First-principles data

| Formula | Symmetry | Case | measured | Functional | Remark | Result |
|---|---|---|---|---|---|---|
| CuIr | P-3m1 | - | - | DFT-PBE | - | lowest optical phonon at the zone centre (negative if imaginary) 73.28 cm⁻¹ |
| A15 V3Sn | - | - | a = 4.94 Å (powder) | DFT-PBEsol | - | density 7.675 g/cm³; mean distance to the nearest neighbour 2.521 Å; lattice constant a 4.898 Å; mean distance from the Sn site to its 12 nearest neighbours 2.738 Å |
| antiperovskite K3BrO | - | keeping the K3AuO lattice | - | DFT-PBE | - | mean electron effective mass 0.36 m_e |
| half-Heusler TiRhSb | - | - | - | optB88-vdW | - | volume 20 Å³/atom |
| WRuN | P4/nmm | - | - | PET-OMAD-S (machine-learned potential) | - | volume 11 Å³/atom |
| antifluorite Li2Te | Fm-3m | P = 1.5 GPa | - | PBEsol on HSE06 bands + spin-orbit coupling | - | electron mobility at 300 K (mean over directions) 156.9 cm²/(V s); hole mobility at 300 K (mean over directions) 63.48 cm²/(V s) |
| NaCl-type CsF | - | - | C44 7.03 GPa (NaCl structure, single crystal, 298 K, adiabatic, ultrasonic), Poisson's ratio 0.318 (Voigt-Reuss-Hill average of Haussühl's measured elastic constants), Debye temperature 245 K (from measurements near half the Debye temperature) | DFT-PBEsol | - | elastic constant C44 7.68 GPa; Poisson's ratio (Hill average) 0.316; longitudinal speed of sound in a polycrystal 2.918 km/s; transverse speed of sound in a polycrystal 1.515 km/s; elastic Debye temperature 169.4 K |
| rock-salt LuS | - | - | - | DFT-PBEsol | doubtful | electron-phonon coupling constant λ 0.724 |
| gray antimony (Sb) | - | P = 2 GPa | - | DFT-PBEsol | - | change in volume -4.072 % |
| otavite (CdCO3) | R-3c | - | - | optB88-vdW | - | calculated band gap 2.8 eV |
| L12 YPd3 | Pm-3m | - | - | DFT (LDA) | - | bulk modulus 162 GPa |
| Si2P2O | Cmc21 | - | - | PBE+D3 | - | hole mass (harmonic mean over directions) 0.732 m_e |
| NbMoAlC | P-6m2 | - | - | SevenNet-0 (machine-learned potential) | - | lowest optical phonon at the zone centre (negative if imaginary) 48.39 cm⁻¹ |
| BaHgO2 | R-3m | -0.5% equibiaxial strain in (0001) | - | DFT-r2SCAN | - | calculated smallest direct gap 3.086 eV |
| SiTi3N2 | Amm2 | - | - | PET-OMat-S (machine-learned potential) | without LO-TO splitting | highest zone-center phonon frequency 662 cm-1 |
| K3NaF4 | Pm-3m | - | - | optB88-vdW | doubtful: the cell and its end members may not have kept one structure | energy of mixing from NaF and KF in the Fm-3m structure 51.39 meV/atom |
| body-centered cubic W | - | -2% equibiaxial strain in (111) | unstrained W (Im-3m): volume 15.85 Å³/atom (298 K, diffraction) | EAM (force field) | - | volume 15 Å³/atom |
| half-Heusler TaRuSb | - | - | - | DFT-PBEsol | - | longitudinal speed of sound in a polycrystal 5.034 km/s; transverse speed of sound in a polycrystal 2.549 km/s; elastic Debye temperature 318.0 K |
| marcasite FeS2 | Pnnm | - | bulk modulus 146.5 GPa (powder, high-pressure X-ray diffraction) | DFT-PBEsol | - | bulk modulus 174 GPa |
| cristobalite-type BAsO4 | I-4 | ε_biax = +1.5% in the (001) plane, all other strains zero | - | PBE+D3(BJ) | - | calculated band gap 4.3 eV |
| WNb3 | P4/mmm | - | - | DFT-PBE | - | density of states within about 0.2 eV of the Fermi level 1.018 states/eV per atom; mean Fermi velocity 5.687 10⁵ m/s |
| CaScGeH | P-6m2 | - | - | PET-OMAD-S (machine-learned potential) | - | shear modulus (Hill average) 25.69 GPa; Young's modulus (Hill average) 66.87 GPa; Poisson's ratio (Hill average) 0.301; longitudinal speed of sound in a polycrystal 5.070 km/s; transverse speed of sound in a polycrystal 2.704 km/s; elastic Debye temperature 338.6 K |
| VNb | Pm-3m | - | - | DFT-r2SCAN | - | density of states within about 0.2 eV of the Fermi level 1.757 states/eV per atom; mean Fermi velocity 4.241 10⁵ m/s |
| Li2MgIn | Fm-3m | - | - | DFT-PBEsol | - | density 3.490 g/cm³; mean distance to the nearest neighbour 2.870 Å; lattice constant a 6.628 Å; mean distance from the In site to its 8 nearest neighbours 2.870 Å |
| KLaO2 | R-3m | - | - | DFT-HSE06 | - | calculated band gap 5.2 eV |
| cubic BN | - | P = 6 GPa | BN (F-43m) at ambient pressure: volume 5.91 Å³/atom (diffraction) | DFT-PBEsol | - | volume 6 Å³/atom |
| L12 Pd3Au | Pm-3m | - | - | PET-OMAD-S (machine-learned potential) | - | bulk modulus 173 GPa |
| V2WCN2 | P3m1 | - | - | DFT-PBEsol | - | density 9.913 g/cm³; mean distance to the nearest neighbour 2.086 Å; lattice constant a 2.792 Å; lattice constant c 8.082 Å; mean distance from the V site to its 6 nearest neighbours 2.082 Å |
| YPbS2 | P4/mmm | - | - | DFT (LDA) | - | volume 22 Å³/atom |
| tetragonal SiS2 | I-42d | - | - | DFT-PBEsol | - | mean electron effective mass 0.49 m_e |
| LiZnF3 | Pm-3m | - | - | DFT-PBE | doubtful | hole mass (harmonic mean over directions) 1.318 m_e |
| beta-brass (CuZn) | Pm-3m | -2% biaxial strain in the (111) plane | - | DFT-PBEsol | without LO-TO splitting | highest zone-center phonon frequency 234 cm-1 |